Calculated properties

[MACE-MPA-0 (machine-learned potential)] Ti2HgO2 in P4mm, tetragonal (remark: without LO-TO splitting): highest-frequency Γ mode without LO–TO splitting = 493 cm^-1
[PET-OMat-S (machine-learned potential)] AuCdSn2 in P-3m1, trigonal (remark: without LO-TO splitting): highest-frequency Γ mode without LO–TO splitting = 142 cm^-1
[PET-OMAD-S (machine-learned potential)] Al2CS in R3m, rhombohedral, uniaxial strain ∥ [1-100]: +1% (remark: without LO-TO splitting): highest-frequency Γ mode without LO–TO splitting = 726 cm^-1
[MACE-MPA-0 (machine-learned potential)] PdCuIn4 in I422, tetragonal (remark: without LO-TO splitting): highest-frequency Γ mode without LO–TO splitting = 177 cm^-1
[SevenNet-l3i5 (machine-learned potential)] LaScAl2O6 in I-42m, tetragonal (remark: without LO-TO splitting): highest-frequency Γ mode without LO–TO splitting = 726 cm^-1
[PET-MAD-S 1.6 (machine-learned potential)] alpha-TeO2 (remark: without LO-TO splitting): highest-frequency Γ mode without LO–TO splitting = 790 cm^-1; vs expt.: highest zone-centre phonon = 786 cm⁻¹ (at 85 K, by Raman scattering, on a single crystal)
[DFT-PBEsol] ordered Sn0.25Si0.75O2 in P-4m2, tetragonal (remark: without LO-TO splitting): highest-frequency Γ mode without LO–TO splitting = 1193 cm^-1
[MACE-MPA-0 (machine-learned potential)] AlCu in P4/mmm, +1.5% biaxial strain in the (001) plane (remark: without LO-TO splitting): highest-frequency Γ mode without LO–TO splitting = 239 cm^-1
[PET-OMat-S (machine-learned potential)] TaAs in I41md, tetragonal, +3% equibiaxial strain in (110), other strain components zero (remark: without LO-TO splitting): highest-frequency Γ mode without LO–TO splitting = 239 cm^-1; vs expt.: TaAs (I41md): highest zone-centre phonon = 261 cm⁻¹ (at room temperature, by polarised Raman scattering, on a single crystal)
[MACE-MPA-0 (machine-learned potential)] AuAg2Sn in P-6m2, hexagonal (remark: without LO-TO splitting): highest-frequency Γ mode without LO–TO splitting = 137 cm^-1
[PET-OMat-S (machine-learned potential)] Co2PtIrSi4 in Pm, monoclinic (remark: without LO-TO splitting): highest-frequency Γ mode without LO–TO splitting = 422 cm^-1
[PET-OMAD-S (machine-learned potential)] ZnSiSb2 in P3m1 (remark: without LO-TO splitting): highest-frequency Γ mode without LO–TO splitting = 355 cm^-1
[PET-OMat-S (machine-learned potential)] CaSi2 in P4132, cubic (remark: without LO-TO splitting): highest-frequency Γ mode without LO–TO splitting = 439 cm^-1; vs expt.: CaSi2 (layered Zintl phase, R-3m): highest zone-centre phonon = 415 cm⁻¹ (powder, Raman spectroscopy)
[r2SCAN+D4] ordered InP0.5As0.5 in P3m1, trigonal (remark: without LO-TO splitting): highest-frequency Γ mode without LO–TO splitting = 331 cm^-1
[MACE-MPA-0+D3(BJ) (machine-learned potential)] ZnInAlO4 in Imma, orthorhombic (remark: without LO-TO splitting): highest-frequency Γ mode without LO–TO splitting = 636 cm^-1
[MACE-MPA-0 (machine-learned potential)] TlInP2 in R3m, rhombohedral (remark: without LO-TO splitting): highest-frequency Γ mode without LO–TO splitting = 309 cm^-1
[MACE-MPA-0+D3(BJ) (machine-learned potential)] ordered Al0.5In0.5CuO2 in P-3m1, trigonal, -0.8% biaxial strain parallel to (0001) (remark: without LO-TO splitting): highest-frequency Γ mode without LO–TO splitting = 735 cm^-1
[CHGNet 0.3.0 (machine-learned potential)] WCrO6 in Fm-3m, cubic (remark: without LO-TO splitting): highest-frequency Γ mode without LO–TO splitting = 828 cm^-1
[DFT (LDA)] CsCl-type LaAg (remark: without LO-TO splitting): highest-frequency Γ mode without LO–TO splitting = 107 cm^-1
[DFT (r2SCAN)] cadmoselite (CdSe), +2.4% equibiaxial strain in (0001), other strain components zero (remark: without LO-TO splitting): highest-frequency Γ mode without LO–TO splitting = 173 cm^-1
[MACE-MPA-0 (machine-learned potential)] TaCrN2 in P3m1, trigonal (remark: without LO-TO splitting): highest-frequency Γ mode without LO–TO splitting = 561 cm^-1
[PBEsol+D3(BJ)] CaMgZn4As4 in P2/m, monoclinic, -3.6% biaxial strain parallel to (001) (remark: without LO-TO splitting): highest-frequency Γ mode without LO–TO splitting = 279 cm^-1
[PET-OMat-S (machine-learned potential)] CaMg2Bi2 in P-3m1, trigonal, [1-100] axis strained by +1%, remaining dimensions unchanged (remark: without LO-TO splitting): highest-frequency Γ mode without LO–TO splitting = 222 cm^-1
[rev-vdW-DF2] BaPd2P2 in I4/mmm, tetragonal, initial space group I4/mmm (remark: without LO-TO splitting): highest-frequency Γ mode without LO–TO splitting = 246 cm^-1
[MACE-MPA-0 (machine-learned potential)] BiGaO3 in I4/mcm, tetragonal (remark: without LO-TO splitting): highest-frequency Γ mode without LO–TO splitting = 654 cm^-1
[PET-MAD-S 1.6 (machine-learned potential)] Y2AuCuSb4 in P-4m2, tetragonal (remark: without LO-TO splitting): highest-frequency Γ mode without LO–TO splitting = 163 cm^-1
[PET-OMat-S (machine-learned potential)] WSSe, sheet, -2% biaxial strain in its plane (remark: without LO-TO splitting): highest-frequency Γ mode without LO–TO splitting = 416 cm^-1
[SevenNet-0 (machine-learned potential)] SrAl2NbO6 in I-42m, tetragonal (remark: without LO-TO splitting): highest-frequency Γ mode without LO–TO splitting = 733 cm^-1
[DFT-PBE] CdS in P63mc, hexagonal (remark: without LO-TO splitting): highest-frequency Γ mode without LO–TO splitting = 281 cm^-1; vs expt.: CdS (F-43m): highest zone-centre phonon = 246 cm⁻¹ (film, 4.1 nm, 100 K, in situ resonant Raman)
[DFT-PBEsol] Ta3NbO10 in Amm2 (remark: without LO-TO splitting): highest-frequency Γ mode without LO–TO splitting = 1004 cm^-1
[PET-OMAD-S+D3(BJ) (machine-learned potential)] ZrGeSiN4 in Pm, monoclinic (remark: without LO-TO splitting): highest-frequency Γ mode without LO–TO splitting = 1001 cm^-1
[PET-OMAD-S (machine-learned potential)] InAu2Sb3 in P3m1, trigonal (remark: without LO-TO splitting): highest-frequency Γ mode without LO–TO splitting = 169 cm^-1